r2SCAN+rVV10 run on orthorhombic Ge2SiSe4Br4 (P2221) finished: atomic volume = 31.9 Å³ per atom
DFT (r2SCAN) run on tetragonal CsPt2CuSi (I-4m2) finished: atomic volume = 24.9 Å³ per atom
HSE06+D3 run on hexagonal BaSe2 (P63/mmc) finished: atomic volume = 37.7 Å³ per atom [experimental value: BaSe2 (C2/c): volume = 33.10 Å³/atom (diffraction)]
DFT (r2SCAN) run on CsCl-type ScPd finished: atomic volume = 17.9 Å³ per atom [experimental value: volume = 17.69 Å³/atom (diffraction)]
HSE06+D3 run on beta-GaSe (P63/mmc) finished: atomic volume = 23.5 Å³ per atom [experimental value: volume = 24.24 Å³/atom (diffraction)]
r2SCAN+rVV10 run on trigonal Cr2ZrTe4 (P-3m1) finished: atomic volume = 25.2 Å³ per atom
r2SCAN+rVV10 run on cubic MgBe31C16 (I-43m) finished: atomic volume = 7.0 Å³ per atom
hybrid DFT (HSE06) run on triclinic Nb7Mo4ReO32 (P1) finished: atomic volume = 13.9 Å³ per atom
r2SCAN+rVV10 run on triclinic CsSe3S3 (P-1) finished: atomic volume = 31.1 Å³ per atom
vdW-DF-cx run on trigonal Cu2TiTe4 (P-3m1) finished: atomic volume = 24.2 Å³ per atom
DFT (r2SCAN) run on rhombohedral Cu7HgTeI7 (R3m) finished: atomic volume = 28.5 Å³ per atom
DFT (r2SCAN) run on monoclinic TiNb7N12 (Pm) finished: atomic volume = 9.9 Å³ per atom
DFT (r2SCAN) run on CaCu5-type LaCo5 (P6/mmm) finished: atomic volume = 14.7 Å³ per atom [experimental value: volume = 14.96 Å³/atom (diffraction)]
DFT (r2SCAN) run on tetragonal Ba3YIn2O4 (P-42m) finished: atomic volume = 23.0 Å³ per atom
vdW-DF-cx run on monoclinic TiTe3 (P21/m) finished: atomic volume = 26.2 Å³ per atom
DFT (r2SCAN) run on antiperovskite Mg3BiN finished: atomic volume = 17.0 Å³ per atom
r2SCAN+rVV10 run on chalcopyrite AgAlSe2 (I-42d) finished: atomic volume = 24.3 Å³ per atom [experimental value: volume = 23.83 Å³/atom (diffraction)]
DFT (r2SCAN) run on tetragonal LuWO4Cl (P4/nmm) finished: atomic volume = 19.6 Å³ per atom
DFT (r2SCAN) run on orthorhombic Mg2AuInS4 (Pmn21) finished: atomic volume = 23.4 Å³ per atom
DFT (r2SCAN) run on tetragonal Zr2MoMnGe2 (P-4m2) finished: atomic volume = 17.4 Å³ per atom
r2SCAN+rVV10 run on orthorhombic AgAlS2 (Pna21), no spin finished: atomic volume = 21.0 Å³ per atom [experimental value: AgAlS2 (P3m1): volume = 18.14 Å³/atom (diffraction)]
DFT (r2SCAN) run on rutile-type RuO2 finished: atomic volume = 10.5 Å³ per atom [experimental value: volume = 10.46 Å³/atom (diffraction)]
hybrid DFT (HSE06) run on La6Sc4Ga3Al2BO24 (I-42d) finished: atomic volume = 12.8 Å³ per atom
hybrid DFT (HSE06) run on Rb2LiGe3As (P213) finished: atomic volume = 30.1 Å³ per atom